| formula | symmetry | functional | remark | result | expt. |
|---|---|---|---|---|---|
| CrF3 | R-3c | DFT (r2SCAN) | - | spin magnetic moment of Cr 2.38 μB | ordered moment 3 μB (rhombohedral VF3 type, for Cr, neutron diffraction) |
| rock salt cobaltous oxide | - | r2SCAN+U, with HSE06's ε∞ | - | static dielectric constant κ 13.7 | static permittivity 13.4 (at 450 MHz) |
| tetragonal PbLi2GeS4 | I-42m, no. 121 | HSE06+D3 | - | calculated band gap 3.08 eV | band gap 2.41 eV |
| geikielite (magnesium titanium trioxide) | R-3, no. 148 | HSEsol | without LO-TO splitting | highest optical phonon frequency at Γ 736 1/cm | highest zone-centre phonon 714 cm⁻¹ (powder, 293 K, Raman spectroscopy) |
| cubic CdTm2S4 | Fd-3m, no. 227 | r2SCAN+D4 | - | volume 24.3 Å³ per atom | - |
| calomel (dimercury dichloride) | - | revPBE | it relaxed far from the starting structure; without LO-TO splitting | highest optical phonon frequency at Γ 297 1/cm | highest zone-centre phonon 279 cm⁻¹ (Raman and infrared spectroscopy) |
| L12 Fe3Pt | Pm-3m | rVV10 | - | volume 13.2 Å³ per atom | volume 14.49 Å³/atom (diffraction) |
| iridarsenite (iridium diarsenide) | - | r2SCAN+rVV10, corrected for spin-orbit coupling | - | calculated E_g^dir 1.21 eV | - |
| Nd3Ga3Ge2O10S3 | P-62c | rVV10 | - | a-axis length 10.178 Å; c-axis length 7.427 Å | a = 10.016, c = 7.337 Å (hexagonal, single crystal) |
| tetragonal InBa3S4Cl | I4/mcm, no. 140 | HSE06+D3 | - | a-axis length 8.217 Å; c-axis length 14.277 Å | a = 8.361, c = 14.381 Å (296 K, diffraction) |
| CsCl-type caesium bromide | - | rev-vdW-DF2 | - | zone-center TO phonon frequency 74.2 1/cm | zone-centre TO phonon 73 cm⁻¹ (CsCl type, infrared reflectivity oscillator fit) |
| half-Heusler niobium iron antimonide | - | hybrid DFT (HSE06) | - | G_iso 93.1 GPa; E (polycrystalline average) 240 GPa; Poisson's ratio of a randomly oriented polycrystal 0.291; elastic stiffness coefficient c11 369 GPa; elastic stiffness coefficient c12 103 GPa; elastic stiffness coefficient c13 103 GPa | - |